Simulation summary

trigonal NiIrRu₂ (P3m1, #156) by MACE-MPA-0 (machine-learned potential) → minimum optical phonon frequency ω_min at the Γ point (imaginary modes negative) 97.59 1/cm
MgAl2O4 spinel (Fd-3m), -3% biaxial strain in the (001) plane by rigid-ion Morse (force field) → elastic strain energy 11.95 meV atom⁻¹, average in-plane normal stress (+ tensile, − compressive) -7.109 GPa
β-Sn by r²SCAN → ab-plane electron-phonon resistivity at room temperature 9.469 μΩ cm, phonon contribution to the c-axis resistivity at room temperature 16.54 μΩ cm, electron-phonon mass enhancement parameter λ 0.803, mean free path of electrons at room temperature 8.598 nm [experiment: resistivity = 9.9 μΩ cm (β, single crystal, in the basal plane, 298 K), resistivity = 13.13 μΩ cm (tetragonal, single crystal, along c, 273 K), electron–phonon coupling constant = 0.6 (by McMillan's formula, inverted McMillan formula from Tc and the Debye temperature)]
cubic BAs (F-43m, #216), +1.5% biaxial strain in the (001) plane by PBEsol on HSE06 bands + spin-orbit coupling → 300 K electron mobility averaged over x, y and z 1987 cm² V⁻¹ s⁻¹, average in-plane electron mobility at room temperature (strain plane) 2762 cm² V⁻¹ s⁻¹, electron mobility μ_e normal to the strain plane at room temperature 435.8 cm² V⁻¹ s⁻¹, hole mobility μ_h at room temperature (averaged over directions) 6778 cm² V⁻¹ s⁻¹, ⟨μ_h⟩ in the strained plane (300 K) 7055 cm² V⁻¹ s⁻¹, 300 K hole mobility in the direction normal to the strained plane 6225 cm² V⁻¹ s⁻¹
tetragonal HfCo₂Si₂ (I4/mmm, #139) by r²SCAN → density of states within about 0.2 eV of the Fermi energy 0.428 states/eV per atom
rhombohedral Nb₂W₃ (R-3m, #166) by SevenNet-l3i5 (machine-learned potential) → minimum optical phonon frequency ω_min at the Γ point (imaginary modes negative) 94.40 1/cm
orthorhombic NaNO₂ (Imm2, #44), +0.5% biaxial strain in the (010) plane by GGA-PBEsol → cell volume per atom 13.4 Å³/atom [experiment: unstrained NaNO2 (Imm2): volume = 13.00 Å³/atom (30 K, diffraction)]
rocksalt PbTe by LDA → cell volume per atom 32.1 Å³/atom [experiment: volume = 33.61 Å³/atom (298 K, diffraction)]
cubic NaH (Fm-3m, #225) by GGA-PBEsol → lattice parameter a 4.791 Å, mass density 1.449 g cm⁻³, nearest-neighbor distance averaged over all atoms 2.396 Å, Na–neighbour distance averaged over the 6 closest atoms 2.396 Å [experiment: a = 4.89 Å (rock salt), density = 1.39 g/cm³ (298 K)]
TiHfCN (P4/mmm) by r²SCAN → electron-phonon resistivity at 300 K 16.0 μΩ cm
rhombohedral AlBAs₂ (R3m, #160) by GGA-PBEsol → calculated band gap 0.34 eV
cristobalite-like BPO₄, at 16 GPa by MACE-MPA-0 (machine-learned potential) → cell volume per atom 9.0 Å³/atom [experiment: BPO4 (I-4) at ambient pressure: volume = 10.38 Å³/atom (diffraction)]